compound, symmetry, case, method, remark, result, measured
α-cristobalite germanium oxide, "P41212, no. 92", -, DFT-PBEsol, -, cell volume per atom 14.9 Å^3/atom, GeO2 (P42/mnm): volume 9.23 Å³/atom (diffraction)
ordered CdSe0.75Te0.25, "P3m1, no. 156", -, DFT (LDA), -, heat of formation -0.47 eV/atom, -
γ-cuprous bromide, "F-43m, no. 216", -, PBE+U, -, hole effective mass m_h* harmonically averaged over directions 0.599 m0, hole mass 1.4 m_e (weighted average)
In2NP, "Pmc21, no. 26", +2% uniaxial deformation along [100], DFT-PBEsol, -, cell volume per atom 20.1 Å^3/atom, -
PdPtNi2O4, "C2/m, no. 12", "+2.4% biaxial strain in (100), no Poisson relaxation", DFT (LDA), -, electronic DOS in a window of about ±0.2 eV centered on the Fermi energy 0.692 states/eV per atom; average in-plane stress (σ_xx + σ_yy)/2 (tensile > 0) 9.992 GPa, -
SnSb2Te4, -, "freestanding sheet, biaxially strained in plane by +1.6%", DFT-PBE, -, average nearest-neighbor distance ⟨d_NN⟩ 3.095 angstrom; vertical distance between the top and bottom atoms 10.96 angstrom; shortest Te nearest-neighbour distance 3.031 angstrom; maximum first-shell Te–neighbour separation r_max 3.223 angstrom, -
Al3PAs2, P3m1, -1% uniaxial strain along [11-20], DFT-PBE, -, strain-induced change in total energy 0.810 meV/atom; uniaxial normal stress (compression negative) -1.130 GPa, -
InAlAsP, "Pmm2, no. 25", +2% uniaxial deformation along [100], DFT-PBE, -, strain-induced change in total energy 2.800 meV/atom; uniaxial normal stress (compression negative) 1.806 GPa, -
MgZn7S6Se2, "P3m1, no. 156", ε_biax = -3% in the (0001) plane, DFT-PBEsol, -, cell volume per atom 19.6 Å^3/atom, -
Sn2S3Se, Imm2, +1.2% uniaxial strain along [100], vdW-DF, -, average electron effective mass 0.42 m0, -
Ba3CdF8, Pm-3m, -, PBE+D3, without LO-TO splitting, highest phonon wavenumber at q = 0 (without LO–TO splitting) 338 cm^-1, -
Cs2Pb2H3Br3, "Pmm2, no. 25", -, DFT (LDA), doubtful: it includes the strain energy of another functional's geometry, heat of formation -0.74 eV/atom, -